[WC] NbNO (I41md), +1% uniaxial strain parallel to [110]: theoretical band gap = 0.96 eV [expt.: NbNO (P21/c): band gap 2.1 eV (film)]
[PW91] Sr3CdFe2O6 (C2/m), -1.6% equibiaxial strain in (100): density of states within about 0.4 eV of the Fermi level = 0.307 states/eV per atom, spin polarisation near the Fermi level = -54.08 %, largest spin moment on one atom = 3.042 μB, energy relative to the unstrained cell = 5.450 meV/atom, mean in-plane stress, positive in tension = -3.743 GPa
[PBEsol] AgSbOSe (P3m1): volume = 19.8 Å³ per atom
[PBEsol] iron palladium (R-3m), -2% equibiaxial strain in (0001): density of states within about 0.2 eV of the Fermi level = 0.755 states/eV per atom, mean Fermi velocity = 4.241 10⁵ m/s, spin polarisation near the Fermi level = -60.31 %, largest spin moment on one atom = 2.794 μB, energy relative to the unstrained cell = 12.98 meV/atom, mean in-plane stress, positive in tension = -8.156 GPa [expt.: unstrained FePd (CuAu type, P4/mmm): ordered moment 2.9 μB (for Fe, ordered state)]
[PBE+D3] Ca3Ga2O5Cl2 (I4/mmm): theoretical smallest direct gap = 3.349 eV
[HSE06@PBE] ordered In0.5Ga0.5Se (I222), +2% equibiaxial strain in (001): theoretical smallest direct gap = 0.647 eV
[PBE] WMo3S3Se5 (P3m1), +1.5% shear strain between [0001] and [1-100] (remark: doubtful: the gap is so narrow that the bands may be inverted): hole mass (harmonic mean over directions) = 1.123 m_e
[PBE+D3(BJ)] ordered SnS0.5SeTe0.5 (P3m1), 6 GPa: lattice constant a = 3.680 Å, lattice constant c = 11.72 Å, density = 6.702 g/cm³, mean distance to the nearest neighbour = 2.739 Å, shortest distance from S to its first shell of neighbours = 2.603 Å, longest distance from S to its first shell of neighbours = 2.603 Å
[PW91] HfPbO4 (P-4m2), in the unit cell of HfZrO4: theoretical band gap = 0.46 eV
[HSE06@PBE] ordered GeS0.5Se0.5 (P21/m): theoretical band gap = 1.42 eV [expt.: GeS0.5Se0.5 (alloy, Pnma): band gap 1.38 eV (polarised absorption and photoreflectance)]
[PBEsol] germanium nitride (P31c), (0001) biaxial strain, ε∥ = +2%, ε⊥ = 0 (remark: doubtful): hole mass (harmonic mean over directions) = 1.333 m_e
[PBE] cristobalite-type BAsO4 (I-4), +1% uniaxial strain along [110] (remark: without LO-TO splitting): top optical phonon = 925 cm⁻¹
[r²SCAN] ordered In0.75Sc0.25N (P3m1): elastic constant C13 = 99.55 GPa, elastic constant C33 = 199.6 GPa, elastic constant C44 = 51.47 GPa, Poisson's ratio (Hill average) = 0.331, longitudinal speed of sound in a polycrystal = 5.950 km/s, transverse speed of sound in a polycrystal = 2.989 km/s
[PBEsol] NbWS2Se2, atomically thin sheet: density of states within about 0.2 eV of the Fermi level = 0.529 states/eV per atom
[HSE06] Zr2TiSnS8 (C2/m), +2.4% equibiaxial strain in (100): theoretical band gap = 0.30 eV
[GFN1-xTB (tight binding)] ordered InAs0.5P0.5 (P-4m2): volume = 27.2 Å³ per atom